DFT results

1. Al2 B1 Ga1 N4 (space group I-42m, tetragonal): PET-OMat-S (machine-learned potential) bulk modulus 215 GPa
2. HfWCN (space group P3m1): MACE-MPA-0 (machine-learned potential) bulk modulus 213 GPa
3. cubic lutetium dihydride: PBEsol bulk modulus 99 GPa
4. wurtzite boron nitride, -1.2% equibiaxial strain in (10-10): PBEsol bulk modulus 417 GPa [lab value: unstrained BN (wurtzite, P63mc): bulk modulus 375 GPa]
5. Cd1 Pb1 Y1 (space group F-43m, cubic): PBEsol bulk modulus 51 GPa
6. ZrHfC2 (space group P4/mmm): PET-OMat-S (machine-learned potential) bulk modulus 229 GPa
7. C1 W1 Zr1 (space group P3m1, trigonal): PBEsol bulk modulus 231 GPa
8. graphite (carbon) (space group P6_3/mmc, hexagonal), +1.5% equibiaxial strain in (0001): rev-vdW-DF2 bulk modulus 138 GPa [lab value: unstrained C (graphite, P63/mmc): bulk modulus 33 GPa (298 K)]
9. LiZnP (space group F-43m): PBEsol bulk modulus 71 GPa
10. NbAs (space group P63/mmc): PET-MAD-S 1.6 (machine-learned potential) bulk modulus 143 GPa [lab value: NbAs (tetragonal, I41md): bulk modulus 180 GPa (high-pressure XRD)]
11. TiRuAgGa (space group I-4m2): PET-MAD-S 1.6 (machine-learned potential) bulk modulus 162 GPa
12. Ga2 In1 N3 (space group P3m1, trigonal): PBEsol bulk modulus 163 GPa
13. cubic SrF2 (space group Fm-3m): PBEsol bulk modulus 74 GPa [lab value: bulk modulus 71.37 GPa (298 K, ultrasonic pulse superposition)]
14. tetragonal calcium tungstate: PET-OMAD-S (machine-learned potential) bulk modulus 82 GPa [lab value: bulk modulus 78 GPa]
15. AlGa2P2As (space group I-4m2): PET-OMAD-S (machine-learned potential) bulk modulus 75 GPa
16. MgO (magnesium oxide): PBEsol bulk modulus 161 GPa [lab value: bulk modulus 163 GPa (300 K, adiabatic)]
17. AlScIn2N4 (space group R-3m): PBEsol bulk modulus 204 GPa
18. Al1 B1 N2 (space group P-4m2, tetragonal): PBEsol bulk modulus 268 GPa
19. ordered Ga0.5Al0.5N (space group P4/mmm, tetragonal): PBEsol bulk modulus 249 GPa
20. Mo1 Ti1 (space group Pm-3m, cubic): EAM (force field) bulk modulus 178 GPa
21. fluorite-type SrCl2 (space group Fm-3m): PBEsol bulk modulus 38 GPa [lab value: bulk modulus 33.5 GPa (fluorite, 300 K, adiabatic, from single-crystal constants, pulse ultrasonic elastic constants)]
22. Co4HfZrSi4 (space group Cmmm): PET-OMAD-S (machine-learned potential) bulk modulus 185 GPa
23. Sn4SbAs3 (space group Pm-3m): PBEsol bulk modulus 70 GPa
24. vacancy-ordered double perovskite cesium hafnium iodide: PET-MAD-S 1.6 (machine-learned potential) bulk modulus 11 GPa
25. ordered LaAs0.75P0.25 (space group Pm-3m, cubic): PET-OMAD-S (machine-learned potential) bulk modulus 84 GPa
26. C1 N1 Nb4 Si2 (space group P-3m1, trigonal): r2SCAN bulk modulus 218 GPa
27. As1 Ga1 In2 P2 (space group I-4m2, tetragonal): PBEsol bulk modulus 67 GPa
28. Al1 C2 Zr1 (space group R-3m, rhombohedral): SevenNet-0 (machine-learned potential) bulk modulus 188 GPa
29. K2AgP (space group Cmcm): PBEsol bulk modulus 25 GPa
30. Au (gold), at 3 GPa: PBEsol bulk modulus 192 GPa [lab value: Au (Fm-3m) at ambient pressure: bulk modulus 173.5 GPa (single crystal, from literature single-crystal elastic constants)]
31. CaLi (space group Pm-3m): PET-MAD-S 1.6 (machine-learned potential) bulk modulus 16 GPa
32. RbCl (rubidium chloride) (space group R-3m, rhombohedral): PET-OMAD-S (machine-learned potential) bulk modulus 20 GPa [lab value: RbCl (rock salt, Fm-3m): bulk modulus 16.22 GPa (single crystal, from stiffness constants)]